{"compound": "triuranium silicide (U₃Si)", "space_group": "I4/mmm", "method": "HSE06", "atomic volume [A^3/atom]": 18.6, "expt.": "U3Si (Pm-3m): volume 20.52 Å³/atom (diffraction)"}
{"compound": "VWS₂Se₂", "space_group": "P-6m2", "method": "r2SCAN+D3(BJ)", "incompressibility [GPa]": 50}
{"compound": "SnLa₃O₂", "space_group": "I4/mmm", "method": "WC", "electronic density of states near the Fermi level (within about 0.2 eV) [states/eV per atom]": 0.415}
{"compound": "CuCoRuTi₃", "space_group": "I4/mmm", "method": "r²SCAN", "cell parameter a [Å]": 4.299, "length of lattice vector c [Å]": 18.31, "density [g/cm3]": 7.204, "average distance from each atom to its closest neighbor [Å]": 2.624, "shortest Cu–neighbor distance in the first coordination shell [Å]": 2.652, "longest center-to-vertex distance in the Cu coordination polyhedron [Å]": 3.058}
{"compound": "α-tungsten carbide", "system": "+1.5% biaxial strain in (11-20), no Poisson relaxation", "method": "HSE06", "electronic density of states near the Fermi level (within about 0.2 eV) [states/eV per atom]": 0.083, "strain energy [meV atom⁻¹]": 15.31, "half-trace of the in-plane stress tensor (compression negative) [GPa]": 15.45}
{"compound": "manganese disulfide (MnS₂)", "space_group": "Fmm2", "method": "LDA", "electronic density of states near the Fermi level (within about 0.2 eV) [states/eV per atom]": 0.728, "avg. Fermi velocity vF [10⁵ m/s]": 2.483, "spin polarisation near the Fermi level [%]": 62.20, "highest spin moment of any atom [Bohr magnetons]": 1.432, "expt.": "MnS2 (pyrite, Pa-3): ordered moment 5 μB (for Mn)"}
{"compound": "InCd₂AuS₄", "space_group": "I-42m", "method": "revM06", "calculated smallest valence-to-conduction band gap at the same k-point [eV]": 2.538}
{"compound": "PtSnO₄", "space_group": "I4₁md", "method": "SCAN", "directional harmonic mean hole mass ⟨1/mh*⟩⁻¹ [mₑ]": 2.052}
{"compound": "Zn₂RuTi₃", "space_group": "P4/mmm", "method": "PBEsol", "electronic density of states near the Fermi level (within about 0.2 eV) [states/eV per atom]": 0.451, "Hill shear modulus [GPa]": 72.46, "VRH-averaged elastic modulus E [GPa]": 188.0, "c11 [GPa]": 247.3, "c12 [GPa]": 115.9, "c13 [GPa]": 124.3}
{"compound": "Al₄In₂PSb₅", "space_group": "Cm", "method": "HSE06", "ΔHf [eV per atom]": -0.28}
{"compound": "MnAt2", "space_group": "C2/m", "method": "LDA", "highest spin moment of any atom [Bohr magnetons]": 4.717}
{"compound": "NbAl8", "space_group": "I4/mmm", "method": "HSE06", "remark": "without LO-TO splitting", "ω_max(Γ) [cm^-1]": 306}
{"compound": "Al₄Ni₂PtTi", "space_group": "R3m", "method": "r²SCAN", "atomic volume [A^3/atom]": 13.6}
{"compound": "NaYCo4O8", "space_group": "F-43m", "system": "-1% biaxial strain in the (001) plane", "method": "PBEsol", "strain energy [meV atom⁻¹]": 0.574, "half-trace of the in-plane stress tensor (compression negative) [GPa]": -0.815}
{"compound": "indium monosulfide (InS)", "space_group": "Pnnm", "system": "-3% uniaxial strain parallel to [100]", "method": "HSE06", "me* [mₑ]": 0.39, "expt.": "unstrained InS (orthorhombic, Pnnm): electron mass 0.4 m_e"}
{"compound": "Al₇InAs₇P", "space_group": "Cm", "method": "HSE06", "ΔHf [eV per atom]": -0.61}
{"compound": "Bi2RuFeO6", "space_group": "P4/mmm", "method": "OFR2", "net magnetization [Bohr magnetons per atom]": 0.58}
{"compound": "Co₃V", "space_group": "P6₃/mmc", "system": "biaxially strained by -2% in the (10-10) plane", "method": "r²SCAN", "atomic volume [A^3/atom]": 10.2, "expt.": "unstrained Co3V (P6/mmm): volume 11.21 Å³/atom (diffraction)"}
{"compound": "Ni2PSb2Cl", "space_group": "P21", "method": "PET-OMat-S (machine-learned potential)", "ΔHf [eV per atom]": -0.25}
{"compound": "Hg₂STe", "space_group": "I-42d", "method": "r2SCAN50", "atomic volume [A^3/atom]": 29.3}
{"compound": "Ni₃PtFe", "space_group": "Imm2", "system": "keeping the FeCoNi₃ lattice", "method": "r²SCAN", "electronic density of states near the Fermi level (within about 0.2 eV) [states/eV per atom]": 0.761, "spin polarisation near the Fermi level [%]": -61.70, "highest spin moment of any atom [Bohr magnetons]": 3.006}
{"compound": "NiCoZr₄Ge₂Si₂", "space_group": "Cm", "method": "r²SCAN", "density [g/cm3]": 6.954, "average distance from each atom to its closest neighbor [Å]": 2.491, "cell parameter a [Å]": 9.997, "b [Å]": 3.887, "length of lattice vector c [Å]": 9.570, "interaxial angle β in the conventional cell [degrees]": 118.6}
{"compound": "AlBi₂RuO₆", "space_group": "R-3", "method": "r²SCAN", "atomic volume [A^3/atom]": 11.7}
{"compound": "Al₂Fe₂Y", "space_group": "I4/mmm", "method": "mBEEF", "ΔHf [eV per atom]": -0.22}